{"formula": "monoclinic cuprous chromite (CuCrO2)", "sg": "C2/m", "xc": "PET-OMat-S (machine-learned potential)", "remark": "doubtful", "V/N [Å³/atom]": 11.5, "expt.": "CuCrO2 (R-3m): volume = 10.91 Å³/atom (diffraction)"}